DFT results

Crystal  Space group  Method  Remark  Bulk elastic modulus [GPa]  experiment
Ge1 O8 Si2 Sn1  Pmmm, No. 47  PBEsol  -  244  -
MgMnO2  Cm  rigid-ion Morse (force field)  doubtful: it relaxed to a cell whose proportions differ from the given one's by over 8%  96  -
Ga1 In5 N6  Pmm2, No. 25  GFN1-xTB (tight binding)  -  80  -
ZrPtGe  F-43m  PET-MAD-S 1.6 (machine-learned potential)  -  143  -
B1 N2 Sc1  P4/mmm, No. 123  LDA  -  229  -
Li1 Mg1 Pd1 Sn1  F-43m, No. 216  PBEsol  -  83  -
Mg3Sn  Pm-3m  LDA  -  52  -
rock-salt SnP  Fm-3m  PBEsol  -  83  -
Cd1 Cu3 O4  P3m1, No. 156  PET-OMat-S (machine-learned potential)  -  116  -
Al1 As2 Ga3 Sb2  Cm, No. 8  PBEsol  -  60  -
Al5 Cu1  R-3c, No. 167  MACE-MPA-0 (machine-learned potential)  -  81  -
diamond (carbon)  -  LDA  -  466  bulk modulus 443 GPa (diamond)
Ti (titanium)  Fm-3m, No. 225  PET-OMat-S (machine-learned potential)  -  85  Ti (α (hcp), P63/mmc): bulk modulus 105.1 GPa
Al1 Bi2 O6 Sc1  R3, No. 146  SevenNet-0 (machine-learned potential)  -  102  -
GeSe<sub>2</sub> (germanium(IV) selenide)  P-3m1, No. 164  rev-vdW-DF2  -  35  -
Na1 Nb1 S2  P6<sub>3</sub>/mmc, No. 194  PBE  -  77  -
ordered Sn<sub>0.625</sub>Ge<sub>0.375</sub>  P-43m, No. 215  GFN1-xTB (tight binding)  -  63  -
Al2 La1 O6 Sc1  P-3m1, No. 164  MACE-MPA-0+D3(BJ) (machine-learned potential)  -  158  -
C2 Co1 Fe1 O6  R-3, No. 148  SevenNet-l3i5 (machine-learned potential)  -  112  -
Li2ClF  P4/mmm  LDA  -  52  -
Pt  Fm-3m  PBE  -  256  bulk modulus 277 GPa (fcc)
NbAs (niobium monoarsenide)  I4<sub>1</sub>md, No. 109  PET-OMAD-S (machine-learned potential)  -  155  bulk modulus 179.6 GPa (tetragonal, powder, 300 K, high-pressure XRD)
MgSiN<sub>2</sub> (magnesium silicon nitride)  P3m1, No. 156  PBE  -  150  MgSiN2 (Pna21): bulk modulus 184 GPa (powder)
Si8 Ta1 W3  I4/mmm, No. 139  PBE  -  208  -